First-principles data

- Ta₃Sc [Fm3̄m]: PBEsol density of states within about 0.2 eV of the Fermi level 1.575 states/eV per atom, mean Fermi velocity 4.018 10⁵ m/s
- GeSi₇ [R3̄m], (0001) biaxial strain, ε_∥ = +2.4%, ε_⊥ = 0: r2SCAN mean distance to the nearest neighbour 2.486 Å, shortest distance from Si to its first shell of neighbours 2.472 Å, longest distance from Si to its first shell of neighbours 2.583 Å
- CoHf₂ [I4/mcm]: HSE12+SOC calculated band gap 0.00 eV; vs measured: CoHf2 (E9_3, Fd-3m): band gap = 0 eV (a metal, no gap)
- Ti2FeIr2PdZnGa [I212121], -2.4% uniaxial strain along [100]: r2SCAN density of states within about 0.4 eV of the Fermi level 0.392 states/eV per atom, spin polarisation near the Fermi level -17.55 %, largest spin moment on one atom 1.450 μB, energy relative to the unstrained cell 5.505 meV/atom, uniaxial stress, positive in tension -5.120 GPa
- Ru₂CaBGe₂ [P4/mmm]: HSEsol calculated band gap 0.00 eV
- InLiO₂ [R3̄m]: optPBE-vdW (remark: doubtful: the cell is unstable against strain in DFT) elastic constant C11 169.9 GPa, elastic constant C12 63.02 GPa, elastic constant C13 49.46 GPa, elastic constant C33 243.9 GPa, elastic constant C44 -11.88 GPa
- Mg5Cd [Amm2]: r2SCAN calculated band gap 0.00 eV
- Ag₃ClI₂ [Imm2]: PBEsol bulk modulus 35 GPa
- Mo₂ZrS₈ [C2/m]: PBEsol+DMFT largest lasting moment of a d shell in the paramagnet 0.027 μB, largest instantaneous moment of a d shell 1.737 μB, mass enhancement of the quasiparticles 1.040
- SnAl₂MgO₆ [P3̄m1], pressure: 6 GPa: SCAN+rVV10 onset of strong absorption (10 per μm) 5.512 eV, reflectance at 589 nm 9.160 %, refractive index at 589 nm 1.858, extinction coefficient at 589 nm 0.115, refractive index at 193 nm 1.996, extinction coefficient at 193 nm 0.320
- CoAuAgIn [I-4m2], at 6 GPa: PET-OMat-S (machine-learned potential) volume 16.1 Å³ per atom
- Cr₂Ge₄SeTe₅ [C2/m]: PBEsol magnetic moment 0.67 μB per atom
- Bi₂Sb₂S₃Te₃ [P2/m]: r2SCAN+D3(BJ) (remark: doubtful: the gap is so narrow that the bands may be inverted) electron effective mass 0.13 electron masses
- beta-Si₃N₄: PBEsol (remark: without LO-TO splitting) highest zone-center phonon 1040 cm⁻¹; vs measured: highest zone-centre phonon = 1045 cm⁻¹ (beta, ceramic, 300 K, micro-Raman)
- Ba3IrO6 [C2/m], -1.2% biaxial strain in the (010) plane: HSE06 largest spin moment on one atom 1.718 μB, energy relative to the unstrained cell 2.548 meV/atom, mean in-plane stress, positive in tension -1.997 GPa
- Co₃Fe₄ [I4/mmm], pressure: 16 GPa: PBEsol magnetic moment 2.18 μB per atom
- Al₂PbS₄ [I422]: HSE06+BSE refractive index at 589 nm with excitons 2.945
- AgTlSiSe4 [I-4]: PBEsol hole mass (harmonic mean over directions) 0.193 m_e, shear modulus (Hill average) 17.46 GPa, Young's modulus (Hill average) 44.59 GPa, elastic constant C11 50.51 GPa, elastic constant C12 29.40 GPa
- MnGe₄Te₅ [I4]: HSE06 (remark: not the ground state) largest spin moment on one atom 4.445 μB
- BeNaKGeI₆ [R3]: HSE06 formation energy -0.94 eV per atom
- Fe₃LaO₄ [Pm3̄n], in the unit cell of LaAg₃O₄: PBEsol calculated band gap 0.00 eV
- CoRu₄ [Immm]: PET-OMat-S (machine-learned potential) shear modulus (Hill average) 153.8 GPa, Young's modulus (Hill average) 385.7 GPa, Poisson's ratio (Hill average) 0.254, longitudinal speed of sound in a polycrystal 6.330 km/s, transverse speed of sound in a polycrystal 3.636 km/s, elastic Debye temperature 508.4 K
- SnIn₇Ir₄Rh₂ [Pm]: PBEsol calculated band gap 0.00 eV
- high-pressure delta-V₂O₅: r2SCAN density 4.236 g/cm³, mean distance to the nearest neighbour 1.701 Å, lattice constant a 11.88 Å, lattice constant b 4.649 Å, lattice constant c 5.319 Å, β of the conventional cell 103.8 °; vs measured: a = 11.972, b = 4.702, c = 5.325 Å (powder, X-ray diffraction, on the paper's own axes); V2O5 (orthorhombic, Pmmn): density = 3.35 g/cm³
- PbLa₂I₂ [R3̄m]: vdW-DF3-opt1 (remark: doubtful: the gap is so narrow that the bands may be inverted) hole mass (harmonic mean over directions) 0.599 m_e
- PdSr₂H₄ [I4/mmm]: PBEsol electron effective mass 0.42 electron masses
- Cd3Hg3S2Te4 [P3m1]: Stillinger-Weber (force field) volume 30.6 Å³ per atom
- MoCoNiSi6 [Imm2]: LDA (remark: doubtful: it includes the strain energy of another functional's geometry) formation energy -0.33 eV per atom
- Zn₂SiO₄ [I4/mmm]: PBEsol (remark: doubtful) hole mass (harmonic mean over directions) 1.859 m_e
- CrN [I4/mmm]: optB86b-vdW magnetic moment 0.00 μB per atom
- Ti2FeCo [P4/mmm], on the lattice of Ti2FeIr: vdW-DF2 magnetic moment 0.23 μB per atom
- CuPt₇ [Fm3̄m], under biaxial strain of +1% in the (001) plane: PBEsol density of states within about 0.2 eV of the Fermi level 1.203 states/eV per atom, energy relative to the unstrained cell 2.264 meV/atom, mean in-plane stress, positive in tension 2.893 GPa